Calculated properties

Compound	Symmetry	Method	Mean atomic volume [Å^3/atom]	experiment
MoPt2-type Ni2V	-	PBE	11.5	volume 11.57 Å³/atom (diffraction)
Ru2Rh	C2/m	SevenNet-0 (machine-learned potential)	14.1	-